Computed values

1. Pt2SCl2 (I-4m2, #119), NSP calculation: PBE energy of formation -0.49 eV per atom
2. Ca2RhNbO6 (P21/c): r2SCAN volume 11.7 Å³ per atom
3. NiP (Pbca): PBE volume 12.8 Å³ per atom [observed: volume = 12.72 Å³/atom (diffraction)]
4. BaMgSnS4 (Cc, #9): PBE net moment 0.00 μB per atom
5. TaCo3B2 (R-3m): r2SCAN density 11.02 g/cm³, energy above competing phases 15 meV/atom, cohesive energy 6.16 eV/atom, states at Fermi level 0.30 per eV per atom
6. CrTi2O4 (Fd-3m, #227): r2SCAN density 4.48 g/cm³, energy above competing phases 142 meV/atom, cohesive energy 6.17 eV/atom, states at Fermi level 0.36 per eV per atom
7. Rb2Sn(CO3)2 (R-3m, #166): G0W0 with the Bethe-Salpeter equation (from r²SCAN) (remark: estimated for the indirect exciton, with the direct one at 4.52 eV) calculated optical gap by G0W0 and the Bethe-Salpeter equation 4.28 eV
8. NpOs2 (Fm-3m, #225): r²SCAN+rVV10 energy of formation 0.85 eV per atom
9. MnCrI5 (P-1, #2): r²SCAN+U+rVV10 energy of formation -0.61 eV per atom
10. cubic antiperovskite Rb3OBr: AFQMC on the volume (against r²SCAN+rVV10) correction by AFQMC to the volume 1.6 %
11. Zr6CI12 (R-3): r²SCAN+rVV10 calculated band gap 0.33 eV
12. Zr2O (P312): r2SCAN net moment 0.00 μB per atom
13. ScMgNi2 (Fm-3m, #225): r2SCAN volume 14.7 Å³ per atom
14. Ca3Si8P8Cl6 (C2, #5): r²SCAN+rVV10 net moment 0.00 μB per atom
15. Sc2IrCd (Fm-3m, #225): r2SCAN net moment 0.00 μB per atom
16. Na2NiF4 (Cm, #8): r²SCAN+rVV10 energy of formation -2.65 eV per atom
17. ZrCl2 (Pnma, #62): PBE net moment 0.00 μB per atom
18. CsO2 (Pnma, #62): r²SCAN+U net moment 0.33 μB per atom
19. ordered Mg0.5Cd0.5 (Pmma, #51): r²SCANh density 5.43 g/cm³
20. MnCoP (Pnma, #62), transition: Curie: PBE force theorem, mean field mean-field Curie temperature by the force theorem 1077 K
21. Zr5Mn5Si5H3 (Pmmn, #59), u: 5.4, double counting: fixed, kelvin: 600: PBEsol+DMFT at 600 K with U = 5.4 eV and a fixed double counting magnetic ions' share of the states at the poorer edge of the gap by DMFT, taken as 0 if there is no gap or a wide band sets it 0.0 %
22. MnFeO3 (Cc, #9): r²SCAN+U lead of parallel spins over the best other order -133 meV per magnetic atom
23. RaHfF6 (R-3m): HSE06 calculated band gap 9.24 eV
24. RbCaH3 (Pm-3m, #221): r2SCAN volume 18.4 Å³ per atom [observed: volume = 18.80 Å³/atom (diffraction)]
25. Cs2ScAlS4 (C2/c, #15), gap: HSE06, wavelength: 589, thickness: 500: r2SCAN calculated Kane energy of the transition across the least direct gap 0.01 eV
26. LiSrGaN2 (P3m1, #156): r2SCAN density 5.00 g/cm³, energy above competing phases 90 meV/atom, cohesive energy 3.82 eV/atom [observed: LiSrGaN2 (monoclinic): density = 4.914 g/cm³ (173 K, calculated from X-ray cell)]
27. Cs2NaLaI6 (Fm-3m, #225): PBE volume 50.5 Å³ per atom
28. S3O4Cl4 (P1, #1): HSE06 calculated least direct gap 3.71 eV
29. Zr3RuIr2Sn3 (I-4m2, #119): r2SCAN volume 21.4 Å³ per atom
30. La2CuSbS5 (Ima2, #46): r²SCAN+rVV10 volume 21.3 Å³ per atom
31. CrVF5 (C2/c, #15): r²SCAN+U largest atomic moment 3.06 μB, magnetisation 0.00 T, lead of parallel spins over the best other order -1 meV per magnetic atom [observed: saturation moment per atom = 0.123 μB]
32. PbI2 (P42/mnm, #136): r²SCAN+rVV10 density 5.60 g/cm³, energy above competing phases 57 meV/atom, cohesive energy 2.68 eV/atom [observed: PbI2 (P-3m1): density = 6.2 g/cm³ (300 K), cohesive energy = 1.97 eV per atom]